hexagonal CoMg₂Sn in P6₃/mmc, uniaxially strained by +2% along [112̄0], zero transverse strain | HSE06 | theoretical bandgap: 0.0 eV
orthorhombic IrPtRhTi in Pmmm, -1.5% [100] uniaxial strain | PET-OMAD-S (machine-learned potential) | cell volume per atom: 14 Å3/atom
trigonal Be₂KLiP₂ in P3̄m1 | HSE06 | theoretical E_g (direct): 2.555 eV
Fr2AsOCl5 in I4mm | PBEsol | bulk elastic modulus: 11 GPa
monoclinic Ga₂S₅Sb₂Se in C2 | PBEsol | lowest zone-center optical phonon frequency (negative if imaginary): 34.72 1/cm | ⟨ε_∞⟩: 10.49 | orientationally averaged refractive index in the long-wavelength limit: 3.239
monoclinic C₄Mo₃Zr₃ in C2 | optPBE-vdW | theoretical bandgap: 0.0 eV
cubic Ba₃InO in Pm3̄m | HSE06 (remark: doubtful: it includes the strain energy of another functional's geometry) | formation enthalpy: -1.3 eV/atom
hexagonal CdSiSr in P6₃/mmc | r2SCAN | DOS within ~0.2 eV of E_F: 0.161 states/eV per atom
rhombohedral BeTe₂Zn in R3m | r²SCAN0 | theoretical bandgap: 3.5 eV
tetragonal BNaS₄Si in I4̄ | PET-OMAD-S (machine-learned potential) | isotropic shear modulus μ (Hill approximation): 16.27 GPa | E_Hill: 43.37 GPa | elastic tensor component C11: 81.43 GPa | elastic tensor component C12: 24.72 GPa | elastic tensor component C13: 32.29 GPa | elastic tensor component C33: 53.46 GPa
α-N in Pa3̄, P = 4.5 GPa | rVV10 (remark: without LO-TO splitting) | highest-frequency Γ mode without LO–TO splitting: 2383 1/cm [expt.: N2 (Pa-3) at ambient pressure: highest zone-centre phonon = 2328 cm⁻¹ (Raman)]
SnSi7 in Amm2, +1.5% uniaxial strain along [001] | B3PW91 | theoretical bandgap: 1.2 eV